Simulation summary

We ran r2SCAN on Y2VAsO8 (I-4m2, no. 119) and found that its lowest optical-branch frequency at the BZ center (negative for an imaginary mode) is 91.14 1/cm, its average lattice thermal conductivity at 300 K is 9.462 W/(m K), its phonon thermal conductivity perpendicular to the c-axis at 300 K is 8.221 W/(m K), its c-axis lattice thermal conductivity at 300 K is 11.95 W/(m K) and its average lattice thermal conductivity of the isotopically pure crystal at 300 K is 9.472 W/(m K).

We ran r2SCAN on Na2ScBiS4 (P2/m, no. 10) and found that its average nearest-neighbor distance at the 6-coordinate Bi site is 2.791 Å.

We ran LDA on Ga3NP2 (Pmm2, no. 25) and found that its computed band gap is 0.00 eV.

When CsKSe (P4/nmm, no. 129) is calculated with LDA, the effective mass of electrons is 0.25 mₑ.

We ran PET-OMat-S (machine-learned potential) on B5P3AsSb (R3m) and found that its ΔH_f is -0.07 eV per atom.

We ran r2SCAN on Mg2Ta2O7 (C2/m, no. 12) (remark: without LO-TO splitting) and found that its maximum zone-center phonon frequency (no LO-TO splitting) is 958 1/cm.

When Co2PtNi (I4/mmm) (-3% biaxial strain in the (100) plane, other dimensions held) is calculated with r2SCAN, the magnetic moment per atom is 1.23 μ_B/atom.

When NaLi3O2 (Pn-3m, no. 224) is calculated with PBEsol, the mean atomic volume is 10.0 Å3/atom.

We ran r²SCAN+rVV10 on LaIr2B2 (Fddd, no. 70) and found that its mean atomic volume is 15.2 Å3/atom.

In the lab, TiS3 (P21/m) shows an optical gap of 1.0 eV (rounded literature value). We ran HSE06+D3(BJ) on TiS3 (titanium trisulphide) (Cmcm, no. 63) and found that its computed band gap is 1.07 eV.

We ran rVV10 on Zr3SSe3Te2 (P3m1) and found that its K_0 is 33 GPa.

When InAl3Sb2As2 (Cm) is calculated with MACE-MPA-0 (machine-learned potential), the ΔH_f is -0.23 eV per atom.

We ran HSE06+D3(BJ) on SbTe2 (C2/m, no. 12) and found that its computed band gap is 0.55 eV.

In the lab, unstrained Pt3In (yixunite, Pm-3m) shows a density of 18.33 g/cm³. We ran r2SCAN on L12 Pt3In (+3.6% uniaxial strain along [001]) and found that its mass density is 17.79 g/cm3, its nearest-neighbor distance averaged over all atoms is 2.803 Å, its d_min(In–first shell) is 2.803 Å, its longest In bond length in the first coordination shell is 2.873 Å and its average Poisson strain is -1.256 %.

When MgPtCu2 (P4/mmm, no. 123) is calculated with TM, the DOS within ~0.2 eV of E_F is 0.210 states/eV per atom and the average Fermi velocity is 8.508 10⁵ m/s.

When CdGa2SnAs4 (I-42m, no. 121) is calculated with r2SCAN (remark: doubtful: the gap is so narrow that the bands may be inverted), the effective mass of electrons is 0.02 mₑ.

When TaCu (P4/nmm, no. 129) is calculated with LDA, the mean atomic volume is 14.5 Å3/atom.

When Mg5ZnSe (P4/mmm, no. 123) is calculated with HSE06, the ΔH_f is -0.17 eV per atom.

We ran MACE-MPA-0 (machine-learned potential) on LuZnAsO (R-3m) and found that its mean atomic volume is 17.1 Å3/atom.

Measurements on CaGa2Al2 (I4/mmm) find a volume of 20.16 Å³/atom (diffraction). We ran PBEsol on CaGa2Al2 (P4/nmm) and found that its mean atomic volume is 19.8 Å3/atom.

When LaRh2In2B (P4/mmm, no. 123) (on the lattice of LaCo2In2B) is calculated with PBEsol, the lowest optical-branch frequency at the BZ center (negative for an imaginary mode) is 56.18 1/cm.

We ran DD-r²SCANH+SOC on Li2SiTe3 (Cc, no. 9) and found that its computed direct band gap is 2.720 eV.

We ran PBEsol on CdInPSe (R3m) (-4.5% uniaxial strain along [0001]) and found that its mean atomic volume is 26.1 Å3/atom.

We ran r2SCAN on MgPb3SnS5 (R3m, no. 160) and found that its ΔH_f is -0.79 eV per atom.